{"formula": "orthorhombic HfTa2VSi4", "sg": "Pmm2, orthorhombic", "xc": "PBE", "volume [Å³/atom]": 15.9}
{"formula": "tetragonal BST 50/50 (BaSrTi2O6)", "sg": "P4mm, tetragonal", "case": "(001) biaxial strain, ε = +3%", "measured": "BaSrTi2O6 (alloy, Pm-3m): smallest direct gap 3.96 eV (film, optical transmittance)", "xc": "PBE0", "theoretical min. direct gap [eV]": 4.118}
{"formula": "hexagonal HfRhGe", "sg": "P-62m, hexagonal", "case": "(10-10) biaxial strain, ε = -1.5%", "xc": "PBEsol", "electronic density of states near the Fermi level (within about 0.2 eV) [states/eV per atom]": 0.690, "strain energy [meV atom⁻¹]": 6.980, "average of the two in-plane principal stresses (tension taken as positive) [GPa]": -4.714}
{"formula": "orthorhombic Pb2HfTiO6", "sg": "Pmm2, orthorhombic", "case": "(001) biaxial strain, ε = +1%", "xc": "PET-MAD-S 1.6 (machine-learned potential)", "remark": "without LO-TO splitting", "highest phonon wavenumber at q = 0 (without LO–TO splitting) [cm-1]": 698}